Simulation summary

MgHg5Se4Te2 (P3m1), biaxial ε∥ = +1%, (0001) plane; LC-ωPBE; calculated Eg 4.18 eV
K2CaIBr3 (Cm); DFT-PBEsol (remark: without LO-TO splitting); highest phonon wavenumber at q = 0 (without LO–TO splitting) 201 cm-1
BaSe3 (P-421m); DFT (r2SCAN); lattice constant a 7.356 angstrom; unit cell dimension c 4.283 angstrom; ρ 5.363 g cm⁻³; nearest-neighbor distance averaged over all atoms 2.630 angstrom; shortest Se nearest-neighbour distance 2.381 angstrom; maximum distance from Se to its first-shell neighbors 2.381 angstrom; vs experimental value: a = 7.28, c = 4.25 Å (diffraction), density 5.52 g/cm³ (BaS3 type, X-ray powder diffraction)
Pb3Zn2S3Te2 (R3m); hybrid DFT (HSE06) (remark: doubtful: the cells may differ in a second way, such as a distortion that only some of them made, so their differences needn't come from the stated change); calculated Eg 0.70 eV